DFT results

Calculations on SrZnSb$_3$ in P2$_1$/m (spin polarisation off) with r2SCAN yield an average volume per atom of 31 Å^3/atom.
Calculations on Rb$_2$K$_2$ZrPo$_4$ in P2$_1$2$_1$2$_1$ with r²SCAN+rVV10 yield an average volume per atom of 42 Å^3/atom.
Calculations on Mg3GeO5 in Cmcm with r2SCAN yield an average volume per atom of 10 Å^3/atom.
Calculations on LiCuTe in P63mc with r²SCAN+rVV10 yield an average volume per atom of 19 Å^3/atom.
With r²SCAN+rVV10, we obtain for Si$_3$As$_2$Se$_3$ in P1 an average volume per atom of 25 Å^3/atom.
Calculations on RuNF$_2$ in Pmma with r²SCAN+rVV10 yield an average volume per atom of 14 Å^3/atom.
Calculations on Sr$_2$Y$_2$CP$_2$ in P4/nmm with r2SCAN yield an average volume per atom of 29 Å^3/atom.
Calculations on ZrGaSi$_2$ in Cmcm with r2SCAN yield an average volume per atom of 18 Å^3/atom.
Calculations on Cu5RuO4 in P-1 with r2SCAN yield an average volume per atom of 12 Å^3/atom.
With r²SCAN+rVV10, we obtain for SnNbSe$_4$ in P3m1 an average volume per atom of 24 Å^3/atom.
With r2SCAN, we obtain for CsK2Si2NH4F20 in P21 an average volume per atom of 14 Å^3/atom.
Calculations on Sc4MoN4 in P4mm with r2SCAN yield an average volume per atom of 12 Å^3/atom.
With r²SCAN+rVV10, we obtain for 2H-VS$_2$ an average volume per atom of 18 Å^3/atom.
Calculations on Zn$_2$ScSbN$_4$ in Pm with r²SCAN+rVV10 yield an average volume per atom of 12 Å^3/atom.
Calculations on Cu2PF in P-1 with r²SCAN+rVV10 yield an average volume per atom of 13 Å^3/atom.
With r2SCAN, we obtain for MnRu$_2$Ga$_2$Ge in P4mm an average volume per atom of 14 Å^3/atom.
Calculations on Ba$_2$CaRuSb$_3$ in P$\bar{1}$ with r2SCAN yield an average volume per atom of 34 Å^3/atom.
With r²SCAN+rVV10, we obtain for PX-phase PbTiO$_3$ an average volume per atom of 14 Å^3/atom. As measured, it has a volume of 14.65 Å³/atom (293 K, diffraction).
With r²SCAN+U, we obtain for FePO$_4$ in C2 an average volume per atom of 12 Å^3/atom. Measurements on FePO4 (P3121) find a volume of 13.73 Å³/atom (diffraction).
Calculations on CoNbF$_6$ in P$\bar{1}$ with r²SCAN+U yield an average volume per atom of 13 Å^3/atom.
Calculations on Th$_2$ZnIn in Fm$\bar{3}$m with r2SCAN yield an average volume per atom of 27 Å^3/atom.
Calculations on Na$_2$MgIn$_7$ in P$\bar{4}$m2 with r2SCAN yield an average volume per atom of 28 Å^3/atom.
With r²SCAN+rVV10, we obtain for La$_2$AlSe$_5$ in P1 an average volume per atom of 26 Å^3/atom.
Calculations on Ir$_2$TaGa in I4/mmm with PBEsol yield an average volume per atom of 15 Å^3/atom.